DFT results

Compound & Space group & System & Method & Result & expt. \\
\hline
RbK₂As₇ & P1̄, no. 2 & - & r2SCAN+rVV10 & theoretical minimum direct band gap 1.61 eV & - \\
Ba₃Ir(CN)₃ & R3̄c, no. 167 & - & DFT-HSE06 & theoretical minimum direct band gap 0.46 eV & - \\
MnFe₂V₃O₁₂ & Cc, no. 9 & - & r2SCAN+U & maximum on-site magnetic moment 3.94 Bohr magnetons; saturation magnetization 0.00 T; E(lowest non-FM order) − E(FM) -71.5 meV per magnetic atom & - \\
MgP₄ & P2₁/c, no. 14 & - & DFT-PBE & formation energy per atom -0.3 eV per atom & - \\
Tm₅Ag₁₂In₃ & R3̄m, no. 166 & non-spin-polarized & DFT-PBE & mass per unit volume 9.99 g/cm³; total DOS at the Fermi energy 0.44 per eV per atom & - \\
NaFeF4 & Cmcm & - & r2SCAN+U & mass per unit volume 2.76 g/cm³ & NaFeF4 (NaNbO2F2 type, P21/c): density 3.28 g/cm³ (single crystal, measured density) \\
rosiaite-type SrSb₂O₆ & - & - & DFT-r2SCAN & volume per atom 15 Å3/atom & volume 14.35 Å³/atom (294 K, diffraction) \\
SrNi₂Pd₃ & P6/mmm, no. 191 & - & DFT-r2SCAN & maximum on-site magnetic moment 0.81 Bohr magnetons; saturation magnetization 0.24 T; magnitude of the spin polarisation of the Fermi-level density of states 70 %; E(lowest non-FM order) − E(FM) 9 meV per magnetic atom & - \\